First-principles data

r²SCAN+rVV10 gives Co2Nb4Se13 (C2/m) a V/N of 21.8 Å³ per atom. r2SCAN gives Cu2O4Sr (I41/a) a V/N of 12.0 Å³ per atom. Measurements on CuTe (Pmmn) find a volume of 22.45 Å³/atom (diffraction). r²SCAN+rVV10 predicts that orthorhombic CuTe has a V/N of 22.7 Å³ per atom. r²SCAN+rVV10 predicts that AgCe5Sn3 (P63/mcm) has a V/N of 29.1 Å³ per atom. Experimentally, ZrTe3 (P21/m) has a volume of 28.95 Å³/atom (293 K, diffraction). vdW-DF-cx predicts that ZrTe3 (P21/m) has a V/N of 28.3 Å³ per atom. HSE06+D3 predicts that GaIn11S36Y12 (Pm) has a V/N of 26.0 Å³ per atom. HSE06 gives Ba(SeCN)2 (C2/c) a V/N of 24.2 Å³ per atom. PBEsol gives BiGaSn2 (I-42d) a V/N of 33.4 Å³ per atom. Experiment gives Br2O2Pb3 (Pnma) a volume of 25.20 Å³/atom (diffraction). r2SCAN gives Br2O2Pb3 (Pnma) a V/N of 26.2 Å³ per atom. When LuO2Rb (R-3m) is measured, the volume is 15.98 Å³/atom (diffraction). r2SCAN predicts that LuO2Rb (R-3m) has a V/N of 16.2 Å³ per atom. When NOTa (P21/c) is measured, the volume is 10.76 Å³/atom (diffraction). r²SCANh gives β-NOTa (P21/c) a V/N of 10.6 Å³ per atom. Measurements on AlN (P63mc) find a volume of 10.43 Å³/atom (diffraction). HSE06 predicts that AlN (F-43m) has a V/N of 10.4 Å³ per atom. r2SCAN predicts that Al4Co3 (R-3m) has a V/N of 12.7 Å³ per atom. Measurements on CrSb2 (Pnnm) find a volume of 22.59 Å³/atom (diffraction). r2SCAN gives CrSb2 (C2/c) a V/N of 25.5 Å³ per atom. r2SCAN gives BSi3Zr5 (P63/mcm) a V/N of 17.5 Å³ per atom. r2SCAN predicts that Nd2O4Pd (I4/mmm) has a V/N of 14.2 Å³ per atom.